| formula | space group | case | theory | remark | result | measured |
|---|---|---|---|---|---|---|
| double perovskite barium yttrium tantalate | #225 | - | PBE0@PBE | - | theoretical direct band gap 5.917 eV | band gap = 4.6 eV (powder, diffuse reflectance) |
| Ag2Mg | - | (001) film, about 10 Å thick ({0001} on the underlying hexagonal axes), with Sn for the outermost Ag | DFT (PBE) | - | work function φ 4.03 eV | - |
| 1T-CrTe2 | P-3m1 | sheet, 4 layers | vdW-DF | - | work function φ 5.25 eV | - |
| cinnabar (mercuric sulfide) | #154 | - | PBE+D3(BJ) | - | theoretical widest gap in the density of states around EF 1.220 eV; theoretical HOMO-LUMO gap 1.220 eV | band gap = 2.1 eV (red form) |
| Al4CuPt | #97 | - | DFT (PBE) | - | average DOS within approximately ±0.4 eV of the Fermi level 0.373 states/eV per atom | - |
| tetragonal STO | #140 | Ta dopant on a Ti site, 1 in 8 | DFT (PBEsol) | - | energy of substitution 0.60 eV | - |
| YCrO3 | Pnma | (100) surface, 11.1 Å film | DFT (PBEsol) | not the ground state | mean NN distance 1.985 Å; film thickness t from the outermost nuclear positions 10.05 Å; minimum atomic pair distance r_min 1.864 Å | - |
| In2TeSe | #160 | sheet, 1 layer | HSE06@PBE | - | theoretical direct band gap 1.779 eV | - |
| AuMg3 | #194 | (0001) slab, 4.3 Å film | DFT (PBE) | - | work function φ 2.96 eV | - |
| GaInSb2 | #156 | (11-20) slab, 6.7 Å film | DFT (PBEsol) | - | E_vac − E_CBM 4.45 eV | - |
| galena (PbS) | Fm-3m | - | DFT-LDA | doubtful | G_Hill 36.69 GPa; Hill-averaged Young's modulus 92.91 GPa; second-order elastic constant C11 163.4 GPa; second-order elastic constant C12 17.66 GPa; second-order elastic constant C44 22.29 GPa; polycrystalline Poisson's ratio ν (Hill average) 0.266 | shear modulus = 32.6 GPa (galena, 293 K), Young's modulus = 84 GPa (cubic, polycrystal, 293 K, isotropic average from single-crystal data), C11 = 124 GPa (galena, 298 K), C12 = 28.9 GPa (galena, 298 K), C44 = 24.8 GPa (galena, single crystal, 298 K), Poisson's ratio = 0.267 (treated as isotropic solid) |
| α-SnSe | Pnma | sheet, 4 layers | rev-vdW-DF2 | - | ionization energy 4.55 eV | SnSe (orthorhombic (GeS-type, Pnma)): ionisation energy = 4.92 eV ((100) face, XPS secondary cut-off) |
| GaIn2As3 | - | (11-20) film, about 11 Å thick ({110} on the underlying cubic axes), with Sb for the outermost As | HSE06@PBE | - | E_vac − E_CBM 3.93 eV | - |
| Bi3Pt2Sb | #148 | Al dopant on a Sb site, 1 in 4 | DFT (PBEsol) | - | unit cell dimension a 9.242 Å; c lattice constant 11.85 Å; average distance from the impurity site to the 4 nearest atoms 2.683 Å; relative variation of the volume per atom -0.927 % | - |
| SnTiO4 | #65 | (010) slab, 6.7 Å film | DFT (PBE) | - | E_vac − E_CBM 5.08 eV | - |
| Al2CuNi | #123 | (110) slab, 8.3 Å film | DFT (PBEsol) | - | average DOS within approximately ±0.2 eV of the Fermi level 0.380 states/eV per atom | - |
| Li2PtF6 | P42/mnm | (001) surface, 18.3 Å film | DFT (PBEsol) | - | surface energy 0.32 J m⁻² | - |
| ZrHfPb2S6 | #26 | - | DFT (PBE) | - | harmonic mean of the directional hole effective masses 0.556 m_0 | - |
| BiSb3Se3Te3 | Cm | neutral Sb-on-Se antisite (next to 3 Bi and 3 Sb), 30-atom cell, from the pure elements | PET-OMat-S+D3(BJ) (machine-learned potential) | - | E_form 1.22 eV | - |
| CdZn7S8 | P3m1 | - | HSE06@PBE | - | theoretical widest gap in the density of states around EF 2.668 eV; theoretical HOMO-LUMO gap 2.668 eV | - |
| Cu3Ni2 | #12 | - | DFT (PBE) | - | formation energy from the elements 0.02 eV atom⁻¹ | - |
| AcH2 | Fm-3m | F substituting for H, 1 in 32 | r2SCAN meta-GGA | - | energy of substitution -4.86 eV | - |
| TiHfSSe3 | #156 | neutral interstitial Ti, 24-atom cell | r2SCAN meta-GGA | doubtful | average DOS within approximately ±0.4 eV of the Fermi level 0.411 states/eV per atom | - |
| KRbCl2 | #123 | (110) slab, 9.4 Å film | DFT (PBEsol) | - | ionization energy 6.06 eV | - |
| rhombohedral bismuth(III) selenide | #166 | sheet, 3 layers | HSE06 hybrid DFT | - | E_vac − E_CBM 5.04 eV | - |
| Mo2Hf | #227 | Zr dopant on a Hf site, 1 in 8 | r2SCAN meta-GGA | doubtful: it includes the strain energy of another functional's geometry | energy of substitution 0.10 eV | - |
| Au6AsPS6 | #146 | - | PBE+D3 | - | me* 0.35 m_0 | - |
| Sn2HfSe6 | #12 | - | DFT (PBEsol) | doubtful: it includes the strain energy of another functional's geometry | formation energy from the elements -0.67 eV atom⁻¹ | - |
| InAlGaScO6 | #146 | - | BLYP | - | harmonic mean of the directional hole effective masses 1.820 m_0 | - |
| GaInTe2 | #23 | - | r2SCAN meta-GGA | - | formation energy from the elements -0.31 eV atom⁻¹ | - |
| Al3Cu2 | #164 | (0001) slab, 20.2 Å film | DFT (PBE) | - | theoretical energy band gap 0.00 eV | - |
| InSc3N4 | #221 | neutral vacant N site (next to 6 Sc), 32-atom cell, from the pure elements | DFT (PBE) | - | E_form 3.70 eV | - |